Simulation summary

At the PET-OMAD-S+D3(BJ) (machine-learned potential) level, AgAlS$_{2}$ (Pna2$_{1}$, orthorhombic) shows a volume per atom of 20.1 Å^3/atom. As measured, AgAlS2 (P3m1) has a volume of 18.14 Å³/atom (diffraction).